Ga2SnI2 [No. 119] was studied in r2SCAN+rVV10, where its volume equals 34.7 Å³/atom.
TlBr2F [No. 12] was studied in r2SCAN+rVV10, where its volume equals 29.3 Å³/atom.
Within PBEsol, Zr8Nb2Sb7 [No. 162] is found to have a volume of 21.1 Å³/atom.
Within PBE, CaPdPb [No. 189] is found to have a volume of 24.0 Å³/atom. When it is measured, the volume is 23.00 Å³/atom (diffraction).